First-principles data

1T-silicon ditelluride, +1.2% uniaxial strain along [1-100]
functional: LDA
computed Eg: 0.0 eV

triclinic C14H10N4O4 [P-1], at 1.5 GPa
functional: HSE06+D3
unit-cell parameter a: 3.559 Å
b lattice parameter: 7.363 Å
unit cell dimension c: 12.00 Å
ρ_calc: 1.624 g/cm3
average nearest-neighbour interatomic distance: 1.138 Å
minimum first-shell coordination distance d_min of N: 1.153 Å
lab value: C14H10N4O4 (P-1): a = 3.684, b = 7.582, c = 12.451 Å (single crystal, 298 K, single-crystal X-ray diffraction, on the paper's own axes)

orthorhombic MoSi3C4 [Amm2], at 6 GPa
functional: BEEF-vdW
computed Eg: 0.0 eV

C14H10 [P21], at 2 GPa
functional: r2SCAN+D3(BJ)
unit-cell parameter a: 7.945 Å
b lattice parameter: 5.669 Å
unit cell dimension c: 8.980 Å
ρ_calc: 1.471 g/cm3
average nearest-neighbour interatomic distance: 1.135 Å
minimum first-shell coordination distance d_min of H: 1.078 Å
lab value: C14H10 (P21): a = 8.458, b = 6.164, c = 9.482 Å (synchrotron powder X-ray diffraction, on the paper's own axes)

rhombohedral WMg3O6 [R3]
functional: PBEsol
cell volume per atom: 11 Å³ per atom

monoclinic gold(III) chloride (AuCl3) [P21/c], -0.5% biaxial strain in the (001) plane
functional: GLLB-SC
computed minimum direct band gap: 2.608 eV

CoPtIr2Si5 [P3m1]
functional: HSE06
remark: doubtful: it includes the strain energy of another functional's geometry
formation energy: -0.4 eV atom⁻¹

Sn3C4Si3 [Imm2]
functional: PBEsol
formation energy: 0.9 eV atom⁻¹

cubic Cu3AsSe4 [P-43m]
functional: vdW-DF-C09
formation energy: 0.0 eV atom⁻¹
lab value: Cu3AsSe4 (I-42m): formation enthalpy -146.3 kJ/mol (powder, 298 K, EMF)

B2 AlIr [Pm-3m], at 16 GPa
functional: WC
density of electronic states g(E) within roughly 0.2 eV on either side of the Fermi level: 0.251 states/eV per atom
average Fermi velocity: 4.670 10⁵ m/s

tetragonal Co2Mg2Si [P4/mbm]
functional: r2SCAN
formation energy: -0.1 eV atom⁻¹

V2Sn [Cmcm]
functional: LDA
remark: doubtful: the cells may differ in a second way, such as a distortion that only some of them made, so their differences needn't come from the stated change
formation energy: -0.1 eV atom⁻¹

tetragonal Ti2Ge [I4/mcm]
functional: r2SCAN
ρ_calc: 5.772 g/cm3
average nearest-neighbour interatomic distance: 2.616 Å
unit-cell parameter a: 6.178 Å
unit cell dimension c: 5.076 Å
⟨d⟩ from the Ti site to its 15 NNs: 3.023 Å

trigonal ordered In0.5Al0.5As [P3m1], -3% biaxial strain in the (11-20) plane, other dimensions held
functional: PBEsol
remark: without LO-TO splitting
highest phonon wavenumber at q = 0 (without LO–TO splitting): 369 1/cm

monoclinic magnesium metavanadate (MgV2O6) [C2/m]
functional: SCAN
remark: doubtful: this method may have relaxed the cell to another structure than the given one
cell volume per atom: 13 Å³ per atom
lab value: volume 11.28 Å³/atom (diffraction)

φ-In2Ag [I4/mcm], +1.5% uniaxial strain along [110], other dimensions held
functional: HSEsol
density of electronic states g(E) within roughly 0.2 eV on either side of the Fermi level: 0.305 states/eV per atom
E(ε) − E(0): 1.077 meV per atom
uniaxial tensile stress (negative in compression): 0.972 GPa

triclinic C4H20Cl6Ir2O6 [P-1]
functional: r2SCAN+D3(BJ)-ATM
remark: doubtful
orientationally averaged effective hole mass (harmonic average): 8.346 m_e

rhombohedral ordered Ge2.5Si2.5C2 [R3m], at 4 GPa
functional: PBEsol
density of electronic states g(E) within roughly 0.4 eV on either side of the Fermi level: 0.234 states/eV per atom

tetragonal Ni3FeMn2 [P4/mmm]
functional: PBEsol
bulk modulus B0: 217 GPa

rhombohedral Cd6S5Te [R3]
functional: PET-OMat-S (machine-learned potential)
cell volume per atom: 28 Å³ per atom

tetragonal MgPb3S4 [P4/mmm]
functional: SCAN0
computed Eg: 1.7 eV

Sr2UCdO6 [Fm-3m]
functional: r2SCAN+D3(BJ)
remark: doubtful
orientationally averaged effective hole mass (harmonic average): 1.115 m_e

hexagonal BiPbRb [P63mc]
functional: r2SCAN
Hill shear modulus: 10.44 GPa
Young's modulus (Voigt–Reuss–Hill average): 26.46 GPa
elastic tensor component C11: 34.17 GPa
elastic tensor component C12: 14.43 GPa
elastic tensor component C13: 12.22 GPa

L12 Mn3Ge [Pm-3m]
functional: r2SCAN+SOC
magnetic moment per atom: 2.4 μB/atom
lab value: Mn3Ge (D0_22, I4/mmm): saturation moment per atom 0.23 μB (298 K, composition Mn3.4Ge)

Pb5S2Se2Te [C2/m], -2.25% uniaxial strain along [010]
functional: evGW0@r2SCAN
computed minimum direct band gap: 0.670 eV

orthorhombic NiPtCo2 [Amm2], -4.5% biaxial strain in the (100) plane, other dimensions held
functional: PBEsol
magnetic moment per atom: 1.1 μB/atom

MnFeZrGe2 [I-4m2], +3% biaxial strain in the (110) plane
functional: PBEsol
cell volume per atom: 15 Å³ per atom

triclinic ordered KAl0.5Ga0.5Se2 [P1]
functional: r2SCAN
cell volume per atom: 30 Å³ per atom

monoclinic Al4CoTi2 [Cm]
functional: HSE06
density of electronic states g(E) within roughly 0.2 eV on either side of the Fermi level: 0.435 states/eV per atom

hexagonal ZnAgAs [P63mc]
functional: WC
cell volume per atom: 20 Å³ per atom

trigonal Al6YBN8 [P3m1]
functional: r2SCAN
formation energy: -1.3 eV atom⁻¹

CsAg2PS4 [I-42m]
functional: PBEsol
elastic tensor component C44: 4.04 GPa